[PBEsol] β-AlGaO₃, chlorine incorporated on the oxygen sublattice (ClO) (next to 3 Al and 1 Ga), Cl doping level: 5.56%: lattice constant a = 12.45 Å, lattice constant b = 2.987 Å, lattice constant c = 5.859 Å, mean distance from the doped site to its 4 nearest neighbours = 2.430 Å, change in volume per atom = 6.302 %
[PBE] K-Co-In compound KCo₂In₉ (P6/mmm): lattice constant a = 8.871 Å, lattice constant c = 4.290 Å; vs observed: a = 8.791, c = 4.236 Å (293 K, diffraction)
[PBE] rutile GeO₂ (P4₂/mnm): lattice constant a = 4.489 Å, lattice constant c = 2.911 Å; vs observed: a = 4.397, c = 2.863 Å (diffraction)
[PBEsol] ZrNb3C4 (R-3m), P substituting for C (next to 6 Nb), 1 in 16: lattice constant a = 3.211 Å, lattice constant c = 31.45 Å, mean distance from the doped site to its 6 nearest neighbours = 2.415 Å, change in volume per atom = 2.755 %
[PBE] InAlO3 (R3c), Si substituting for Al, 1 in 8: lattice constant a = 5.207 Å, lattice constant c = 13.44 Å, mean distance from the doped site to its 6 nearest neighbours = 1.849 Å, change in volume per atom = -0.192 %
[r2SCAN] Zn₂Cd₂S₃Se (Pm), antimony incorporated on the sulfur sublattice (SbS) (site 2 of 3), Sb doping level: 8.33%: lattice constant a = 7.032 Å, lattice constant b = 4.062 Å, lattice constant c = 7.085 Å, mean distance from the doped site to its 4 nearest neighbours = 2.646 Å, change in volume per atom = 2.106 %
[PBEsol] niobium oxide NbO₂ (I4₁/a), tantalum incorporated on the niobium sublattice (TaNb), site fraction 1/8: lattice constant a = 9.602 Å, lattice constant c = 5.993 Å, mean distance from the doped site to its 6 nearest neighbours = 2.023 Å, change in volume per atom = 0.083 %
[PBE] B2 RuZr, manganese incorporated on the zirconium sublattice (MnZr), site fraction 1/16: lattice constant a = 3.258 Å, mean distance from the doped site to its 8 nearest neighbours = 2.840 Å, change in volume per atom = -1.092 %